At the r²SCAN level, NaLi12Cu5Sn6 in P3m1, no. 156 shows a cell volume per atom of 16.1 Å³ per atom.

According to the study of a defect in DD-RSH-CAM (with r2SCAN's lattice and size correction), H in an interstitial position in Be3SeS2 in Cc, no. 9 has an EC − ED (DD-RSH-CAM) of 1.92 eV, a DD-RSH-CAM acceptor transition level of the defect relative to the valence band maximum of 2.41 eV, a min(ET − EV, EC − ET) for the deepest defect level in DD-RSH-CAM of 1.92 eV and an E_f(H_i⁺) at the VBM (DD-RSH-CAM, relative to H2 gas) of 0.32 eV.

According to r²SCAN, MnAg3Sn4 in P-3m1, no. 164 has a magnetic moment of 0.46 μ_B/atom.

According to r2SCAN+rVV10, Sr3Pt2Sb2HI in R3m, no. 160 has a formation energy per atom of -1.16 eV/atom.

According to r²SCAN, Ho2Ge2O7 pyrogermanate has a calculated density of 6.87 g/cm³ and an energy relative to the most stable decomposition products of 12 meV atom⁻¹.

At the r²SCAN level, Sr2Pa3Hf5N10 in C2/m, no. 12 shows a formation energy per atom of -1.72 eV/atom.

At the HSE06 level, CsInSb in C2/m, no. 12 shows a calculated E_gap of 0.58 eV.

At the r²SCAN level, Cs2Ni3BC13Te4 in P-6, no. 174 shows a magnetic moment of 0.00 μ_B/atom.

At the r²SCAN level, the (010) surface of Ti4CuAu3 in Pmm2 shows a work function φ of 4.34 eV.

According to r²SCAN, SrCaFe2O5 in P212121, no. 19 has a maximum magnetic moment on an individual atom of 3.74 μB, a saturation magnetisation μ_0M_s of 0.00 T and an energy change from FM to the most stable non-FM ordering of -301 meV per magnetic atom.

At the HSEsol level, LiBa24Sb6I29 in Cm, no. 8 shows a cell volume per atom of 48.9 Å³ per atom.

At the r2SCAN+rVV10 level, NaLa3Te4 in P63/mmc shows a cell volume per atom of 34.4 Å³ per atom.

According to a learned potential, on a structure that the potential relaxed and DFT didn't, Ca4Bi2Se in Fd-3m has a volume after relaxation with a machine-learning interatomic potential instead of DFT of 38.00 Å³ per atom, a MLIP formation energy (MLIP-relaxed structure, no DFT relaxation) of -1.139 eV/atom and a ΔE_MLIP vs. competing phases (MLIP-relaxed, not DFT-relaxed) of 229 meV atom⁻¹.

At the r²SCAN level, Li2Ba4Si4O12Te in I-42m, no. 121 shows a shear modulus G of 32 GPa and a Young's modulus of 82 GPa.

At the r²SCAN level, Pb2Ge(SeO3)4 in P21/c, no. 14 shows a cell volume per atom of 14.7 Å³ per atom.

At the r²SCAN level, Hf in Cm, no. 8 shows a cell volume per atom of 22.4 Å³ per atom. Experiment gives Hf (P63/mmc) a volume of 22.38 Å³/atom (diffraction).

At the r²SCAN level, a (210)-oriented surface of MgPdTe in F-43m, no. 216 shows a surface energy σ of 0.70 J/m².

According to r2SCAN+rVV10, PbGaF7 in P21, no. 4 has a magnetic moment of 0.00 μ_B/atom.

At the r²SCAN level, a (0001)-oriented surface of MnSb2O6 in P-31m, no. 162 shows a surface energy σ of 0.68 J/m².

At the r²SCAN level, Li2Nd2Si3 in Cmcm, no. 63 shows a formation energy per atom of -0.67 eV/atom.

According to r2SCAN+U, Na20CoMo9O40 in I-4, no. 82 has a cell volume per atom of 13.2 Å³ per atom.

According to r²SCAN, W3Al in P4/nmm has a compression modulus of 250 GPa.

According to r2SCAN+rVV10, LiSr4SbS3 in P63/mmc, no. 194 has a compression modulus of 47 GPa.

At the HSE06 level, CaY2AlO5Cl in P4/nmm, no. 129 shows a calculated direct gap Eg^dir of 5.28 eV.